{"compound": "AgF", "space_group": "P63/mmc", "system": "+1.2% biaxial strain in the (0001) plane", "method": "PET-OMat-S (machine-learned potential)", "volume [Å3/atom]": 15, "measured": "unstrained AgF (Fm-3m): volume 14.89 Å³/atom (diffraction)"}
{"compound": "AgCu2Al", "space_group": "P4/mmm", "method": "BLYP", "near-Fermi-level density of states (DOS, window half-width ≈ 0.2 eV) [states/eV per atom]": 0.301, "avg. Fermi velocity vF [10⁵ m/s]": 10.79}
{"compound": "Cd3MgSeS3", "space_group": "R3m", "method": "LMBJ", "effective mass of electrons [mₑ]": 0.26}
{"compound": "Zr4AsO2S", "space_group": "P-6m2", "method": "AM05", "near-Fermi-level density of states (DOS, window half-width ≈ 0.2 eV) [states/eV per atom]": 0.651}
{"compound": "Ru2La2GeSi", "space_group": "P4mm", "system": "under 4 GPa", "method": "r2SCAN", "near-Fermi-level density of states (DOS, window half-width ≈ 0.2 eV) [states/eV per atom]": 0.730}
{"compound": "AlPd", "space_group": "Pmmn", "method": "r2SCAN", "calculated band gap Eg [eV]": 0.0}
{"compound": "TaScSr2O6", "space_group": "I4/m", "method": "r2SCAN", "lowest Γ-point phonon frequency excluding acoustic modes (imaginary reported as negative) [1/cm]": -46.58, "mean clamped-ion dielectric constant": 4.297, "directionally averaged long-wavelength refractive index": 2.073, "linear birefringence (e-ray index minus o-ray index)": 0.019}
{"compound": "NaKCsP", "space_group": "P-3m1", "method": "HSE06", "remark": "without LO-TO splitting", "top zone-centre optical mode [1/cm]": 184}
{"compound": "GaLiSSe", "space_group": "I212121", "method": "PBEsol", "calculated direct gap Eg,dir [eV]": 2.542}
{"compound": "RuO4", "space_group": "I-42m", "system": "under 1.5 GPa", "method": "r2SCAN+D3(BJ)", "lowest Γ-point phonon frequency excluding acoustic modes (imaginary reported as negative) [1/cm]": 126.7}
{"compound": "Bi4Mg4Rb3Cs", "space_group": "I4mm", "method": "HSE06", "volume [Å3/atom]": 37}
{"compound": "Cd3Hg3SeTe5", "space_group": "P3m1", "method": "r2SCAN", "lowest Γ-point phonon frequency excluding acoustic modes (imaginary reported as negative) [1/cm]": 15.55, "κ_lat ⊥ c at 300 K [W/m·K]": 0.963}
{"compound": "GaBP2", "space_group": "P3m1", "system": "(0001)-plane biaxial strain: -3%", "method": "PBEsol", "volume [Å3/atom]": 15}
{"compound": "AlRhPd2", "space_group": "P4/mmm", "method": "PET-OMat-S (machine-learned potential)", "E_form [eV atom⁻¹]": -0.5}
{"compound": "BiCd2Ag3O6", "space_group": "C2/m", "method": "LDA", "E_form [eV atom⁻¹]": -0.7}
{"compound": "RuCd2", "space_group": "I4/mcm", "method": "PET-OMat-S (machine-learned potential)", "Voigt–Reuss–Hill shear modulus [GPa]": 23.32, "isotropic Young's modulus in the Voigt–Reuss–Hill (VRH) scheme [GPa]": 63.85, "C11 [GPa]": 107.1, "C12 [GPa]": 91.15, "C13 [GPa]": 55.43, "C33 [GPa]": 116.2}
{"compound": "Pd2Hf", "space_group": "Immm", "system": "at the lattice parameters of TaPd2", "method": "HSE06", "near-Fermi-level density of states (DOS, window half-width ≈ 0.2 eV) [states/eV per atom]": 0.394, "avg. Fermi velocity vF [10⁵ m/s]": 6.222}
{"compound": "MnP-type RhAs", "method": "optB88-vdW", "near-Fermi-level density of states (DOS, window half-width ≈ 0.4 eV) [states/eV per atom]": 0.524}
{"compound": "WCu5", "space_group": "R32", "system": "on the lattice of WPt5", "method": "HSE06", "spin polarisation near the Fermi level [%]": 5.12, "maximum site-projected spin moment [Bohr magnetons]": 1.711}
{"compound": "ZnSr2BaSi2O8", "space_group": "P-3m1", "method": "rigid-ion Morse (force field)", "bulk modulus B0 [GPa]": 92}
{"compound": "MgZnTe2", "space_group": "P-4m2", "system": "+2.4% uniaxial strain along [001]", "method": "r2SCAN", "strain energy Es [meV/atom]": 1.931, "axial stress under uniaxial loading (tensile positive) [GPa]": 0.891}
{"compound": "Cr2Mo6ZrHf3", "space_group": "R3m", "method": "MACE-MPA-0 (machine-learned potential)", "remark": "without LO-TO splitting", "top zone-centre optical mode [1/cm]": 235}
{"compound": "pseudowollastonite-type SrSiO3", "system": "(100)-plane biaxial strain: -0.8%", "method": "HSE06", "calculated direct gap Eg,dir [eV]": 6.510, "strain energy Es [meV/atom]": 0.953, "average in-plane stress (tensile positive) [GPa]": -1.288}
{"compound": "In3PtSn8", "space_group": "Pm-3m", "method": "SevenNet-l3i5 (machine-learned potential)", "volume [Å3/atom]": 31}